With r2SCAN+rVV10, we obtain for a substitutional Bi impurity at the Ag site (Bi<sub>Ag</sub>) in chalcopyrite AlAgTe<sub>2</sub> (1 in 8) (remark: doubtful: it includes the strain energy of another functional's geometry) an energy of substitution of 1.92 eV.
With PET-MAD-S 1.6 (machine-learned potential), we obtain for a substitutional Bi impurity at the Si site (Bi<sub>Si</sub>) in ordered Si<sub>0.5</sub>Ge<sub>0.5</sub> (No. 59) (1 in 16) an energy of substitution of 1.33 eV.
With LDA (VWN), we obtain for fluorite-type NiSi<sub>2</sub> a DOS within ~0.4 eV of E<sub>F</sub> of 0.289 states/eV per atom.
Calculations on a (11-20)-oriented surface of La<sub>2</sub>Cu<sub>2</sub>GeSn (No. 187) (8.8 Å film) with HSE06 yield a workfunction of 3.50 eV.
With PBEsol+U, we obtain for ZnNdAsO (No. 129) a max. atomic spin moment m<sub>s</sub> of 2.852 μ_B.
Calculations on neutral vanadium on the Al site in AlCoV<sub>2</sub> (No. 139) (32-atom cell) with r2SCAN yield a mean outward relaxation of the nearest neighbours around the defect of -0.014 angstrom and a largest host-atom relaxation distance of 0.080 angstrom.
With HSE06, we obtain for a neutral Bi-on-Sn antisite in Hf4SnC2Bi (P-6m2) (32-atom cell) a DOS within ~0.4 eV of E<sub>F</sub> of 0.342 states/eV per atom.
Calculations on Cd<sub>4</sub>MgSeTe<sub>4</sub> (No. 8) with r2SCAN yield a formation energy of -0.69 eV per atom.
With HSE12, we obtain for a (110)-oriented surface of Ru<sub>3</sub>Nb<sub>2</sub>Y (No. 123) (4.4 Å film) (remark: doubtful: it includes the strain energy of another functional's geometry) a surface energy σ of 2.04 J/m².
With LDA, we obtain for a substitutional Te impurity at the Se site (Te<sub>Se</sub>) in SnHgTl<sub>2</sub>Se<sub>4</sub> (No. 121) (6.25% Te) (remark: doubtful: the cells may differ in a second way, such as a distortion that only some of them made, so their differences needn't come from the stated change) a calculated largest gap near E<sub>F</sub> of 0.681 eV and a calculated HOMO-LUMO energy gap ΔE<sub>HL</sub> of 0.681 eV. Experimentally, undoped SnHgTl2Se4 (I-42m) has a band gap of 1.26 eV.
With HSE06, we obtain for MgCu4P2 (P42/mnm) a DOS within ~0.4 eV of E<sub>F</sub> of 0.092 states/eV per atom.
Calculations on ordered Cd<sub>0.75</sub>Zn<sub>0.25</sub>Se (No. 121) with PBEsol yield a Voigt–Reuss–Hill shear modulus of 18.24 GPa, a modulus of elasticity (Hill average) of 49.36 GPa, a C<sub>11</sub> of 70.35 GPa, a C<sub>12</sub> of 48.76 GPa, a C<sub>13</sub> of 48.75 GPa and a C<sub>33</sub> of 69.86 GPa.
Calculations on a (001)-oriented surface of NbO<sub>2</sub> (No. 14) (7.6 Å film) with HSE06 yield a calculated band gap E<sub>g</sub> of 0.00 eV. When bulk NbO2 (I41/a) is measured, the band gap is 0.88 eV.
With PBEsol, we obtain for Ga<sub>4</sub>Cu (No. 152) a mean atomic volume of 16.4 Å³ per atom.
With SCAN, we obtain for the (010) surface of BeHg5Te6 (Cm) (20.2 Å film) a calculated smallest direct gap of 0.334 eV.
Calculations on InLa<sub>5</sub>Se<sub>4</sub> (No. 87) with r2SCAN yield a formation energy of -1.92 eV per atom.
Calculations on a substitutional O impurity at the F site (O<sub>F</sub>) (4-fold site) in AgScNa<sub>2</sub>F<sub>6</sub> (No. 146) (1 in 24) with SevenNet-l3i5 (machine-learned potential) yield an energy of substitution of 3.35 eV.
Calculations on Fe substituting for Co in W2IrCo (P4/mmm) (1 in 8) with r2SCAN yield a lattice parameter a of 3.816 angstrom, a lattice constant c of 3.832 angstrom, an average of the 12 shortest interatomic distances from the doping site of 2.700 angstrom and a relative change in mean atomic volume of 0.073 %.
Calculations on a substitutional Ta impurity at the Mo site (Ta<sub>Mo</sub>) (8-fold site) in Ru<sub>7</sub>Mo<sub>3</sub>Nb<sub>4</sub> (No. 10) (1 in 6) with r2SCAN yield a lattice parameter a of 6.851 angstrom, a unit-cell parameter b of 3.009 angstrom, a lattice constant c of 10.74 angstrom, an average of the 8 shortest interatomic distances from the doping site of 2.625 angstrom and a relative change in mean atomic volume of 0.414 %.
With TM, we obtain for CoRuMnV (No. 216) a magnetic moment per atom of 1.22 μ_B/atom.
With rev-vdW-DF2, we obtain for neutral Li in an interstitial position (Li<sub>i</sub>) in Y<sub>2</sub>H<sub>2</sub>BrI<sub>3</sub> (No. 156) (32-atom cell, from the pure elements) a defect formation energy of 0.41 eV.
With r2SCAN+SOC, we obtain for a neutral vacant Al site (Va<sub>Al</sub>) in ordered Zr<sub>2</sub>Ga<sub>0.5</sub>Al<sub>0.5</sub> (No. 124) (24-atom cell) a DOS within ~0.4 eV of E<sub>F</sub> of 0.992 states/eV per atom.
With r2SCAN, we obtain for a (11-20)-oriented surface of Al<sub>4</sub>CuTi<sub>2</sub> (No. 160) (7.0 Å film) a DOS within ~0.2 eV of E<sub>F</sub> of 0.721 states/eV per atom.
With HSE12s, we obtain for Tl2PtCl6 (Fm-3m) a calculated band gap E<sub>g</sub> of 3.14 eV.
Calculations on a (110)-oriented surface of Ga-III (18.0 Å film) with LDA yield a DOS within ~0.2 eV of E<sub>F</sub> of 0.405 states/eV per atom.
With PBEsol, we obtain for Sc<sub>4</sub>PTeS<sub>2</sub> (No. 74) a formation energy of -1.58 eV per atom.
With HSE06, we obtain for a neutral Ag vacancy in Au5Ag4Zn4 (P-1) (26-atom cell) (remark: doubtful) a DOS within ~0.4 eV of E<sub>F</sub> of 0.273 states/eV per atom.
Calculations on neutral Rh on the Ga site (Rh<sub>Ga</sub>) in Ga<sub>4</sub>Rh<sub>2</sub>Mn (No. 123) (28-atom cell) with r2SCAN (remark: doubtful) yield a total spin moment m<sub>s</sub> of the cell of 1.067 μ_B.
With r2SCAN, we obtain for a (110)-oriented surface of pyrite-type GeN<sub>2</sub> (5.0 Å film) a surface energy σ of 2.58 J/m².
With PBEsol, we obtain for a (110)-oriented surface of PdV<sub>5</sub> (No. 12) (11.4 Å film) a workfunction of 3.76 eV.
With HSE06, we obtain for LaCs<sub>3</sub>I<sub>6</sub> (No. 84) a calculated largest gap near E<sub>F</sub> of 4.310 eV and a calculated HOMO-LUMO energy gap ΔE<sub>HL</sub> of 4.310 eV.
Calculations on a (010)-oriented surface of Pt<sub>2</sub>MgSi<sub>2</sub> (No. 12) (13.7 Å film) with HSE06 yield a DOS within ~0.2 eV of E<sub>F</sub> of 0.259 states/eV per atom.